Calculated properties

| Formula | Symmetry | Case | Functional | Remark | Result | lab value |
|---|---|---|---|---|---|---|
| WSeS | - | sheet | PET-OMat-S (machine-learned potential) | doubtful: the cell and its end members may not have kept one structure | alloy formation energy referenced to the corresponding WSe$_{2}$ and WS$_{2}$ sheets -3.717 meV per atom | - |
| clinopyroxene MgGeO$_{3}$ | C2/c, #15 | (001)-oriented surface, 5.1 Å slab | PBEsol | - | slab thickness d between the centres of the outermost atoms 4.359 Å | - |
| ZnAl$_{2}$O$_{4}$ spinel | Fd-3m, #227 | - | WC | - | calculated band-gap energy 3.98 eV | - |
| Sc$_{2}$O$_{3}$ | R-3c, #167 | - | LDA | - | atomic volume 11.2 Å³/atom | Sc2O3 (Ia-3): volume = 11.89 Å³/atom (296 K, diffraction) |
| MgBrI | P3m1 | sheet, 2 layers | HSE06@PBE | doubtful | EA 2.44 eV | - |
| Ge$_{2}$SbGaTe$_{5}$ | P3m1, #156 | - | r2SCAN | - | N(E) within ~0.4 eV of E$_{F}$ 0.300 states/eV per atom | - |
| ordered InTe0.25Se0.25S0.5 | Pm | - | rev-vdW-DF2 | - | atomic volume 30.1 Å³/atom | - |
| KTlAg6Se4 | Cm | - | r2SCAN | - | crystallographic density D$_{x}$ 6.934 g/cc; mean NN distance 2.749 Å; a-axis length 16.51 Å; lattice parameter b 4.348 Å; lattice parameter c 8.877 Å; angle β between the conventional lattice vectors a and c 115.0 degrees | - |
| S | Pm-3m, #221 | - | AM05 | - | B$_{0}$ 93 GPa | S (orthorhombic, Fddd): bulk modulus = 7.7 GPa |
| Ge$_{2}$SSe | P2$_{1}$/m, #11 | sheet, 1-layer | GLLB-SC | - | calculated min. direct gap 2.270 eV | bulk Ge2SSe (alloy, Pnma): smallest direct gap = 1.38 eV (polarised absorption and photoreflectance) |
| Co3NiSi8 | I4/mmm | neutral Ni-on-Co antisite (site 1 of 2), 24-atom cell | rev-vdW-DF2 | - | N(E) within ~0.4 eV of E$_{F}$ 0.236 states/eV per atom | - |
| In$_{2}$Ga$_{4}$SeS$_{5}$ | - | sheet | PBEsol | doubtful | ionization energy 5.97 eV | - |
| Li$_{3}$PSe$_{4}$ | I-42m, #121 | - | PET-OMAD-S+D3(BJ) (machine-learned potential) | - | single-crystal elastic constant C44 13.90 GPa; Poisson's ratio (Voigt–Reuss–Hill average) 0.403; longitudinal wave velocity of the polycrystalline aggregate 3.439 km/s; v$_{t}$ (polycrystal) 1.388 km/s; θ$_{D}$ from elastic constants 169.1 K | - |
| VInB$_{2}$O$_{6}$ | R-3, #148 | titanium dopant on a vanadium site, substituted fraction x = 1/4 | PBE | - | maximum atom-resolved spin moment 1.994 Bohr magnetons | - |
| Ga$_{2}$SeS | C2/m, #12 | sheet, 2L | HSE06@PBE | - | calculated band-gap energy 2.52 eV | - |
| CaV$_{2}$O$_{6}$ | C2/m, #12 | - | PBEsol | - | minimum nearest-neighbour distance 1.630 Å | - |